LDA predicts that tetragonal NiNa2H4 (No. 139) has a volume per atom of 9.1 Å^3/atom.

mBEEF predicts that rhombohedral YMg2AsO6 (No. 146) (ordered, space group R3, 46% unlike pairs) has a volume per atom of 10.5 Å^3/atom.

BEEF-vdW gives tetragonal AgCuB2Se4 (No. 82) ((001) biaxial strain, ε = +0.5%) a volume per atom of 18.9 Å^3/atom.

HSE06 gives Pb4SnS5 (R-3m) a volume per atom of 26.1 Å^3/atom.

optB86b-vdW predicts that monoclinic fergusonite NbLuO4 ((001) biaxial strain, ε = +4.5%) has a volume per atom of 12.2 Å^3/atom.

r2SCAN gives ScTi3Bi2P2 (P-6m2) (P3m1 order with 28% unlike pairs) a volume per atom of 19.7 Å^3/atom.

r²SCAN+D3(BJ) predicts that orthorhombic Cl (No. 61) (P = 8 GPa) has a volume per atom of 19.9 Å^3/atom. When Cl (Cmce) at ambient pressure is measured, the volume is 27.53 Å³/atom (22 K, diffraction).

PBEsol gives MnFePtCo (Imm2) a volume per atom of 11.9 Å^3/atom.